DFT results

LaZn₂ (No. 74), -0.8% biaxial strain in the (001) plane by PET-OMAD-S (machine-learned potential) (remark: doubtful: it relaxed to a cell whose proportions differ from the given one's by over 8%) → volume 20.0 Å³/atom; vs observed: unstrained LaZn2 (Imma): volume = 23.00 Å³/atom (diffraction)
TiTaCo₃Al₃ (No. 25), at 6 GPa by DFT-PBEsol → volume 12.8 Å³/atom
hexagonal BaZrSe₃ by PET-OMAD-S (machine-learned potential) → volume 27.3 Å³/atom
Na₃VO₄ (No. 121), at 4 GPa by DFT-PBE → volume 14.3 Å³/atom
Pt2Si (I4/mmm) by revPBE → volume 16.0 Å³/atom; vs observed: volume = 15.49 Å³/atom (diffraction)
Bi₂Te₂S (No. 166), +2.4% biaxial strain in the (0001) plane by PET-OMAD-S+D3(BJ) (machine-learned potential) → volume 29.2 Å³/atom; vs observed: unstrained Bi2Te2S (R-3m): volume = 32.48 Å³/atom (diffraction)
HfSiO₄ (No. 65), +1.5% uniaxial strain along [001] by DFT-PBE → volume 10.4 Å³/atom; vs observed: unstrained HfSiO4 (I41/amd): volume = 10.73 Å³/atom (diffraction)
hexagonal Lu₂O₃ by CHGNet 0.3.0 (machine-learned potential) → volume 12.7 Å³/atom; vs observed: Lu2O3 (I213): volume = 13.94 Å³/atom (diffraction)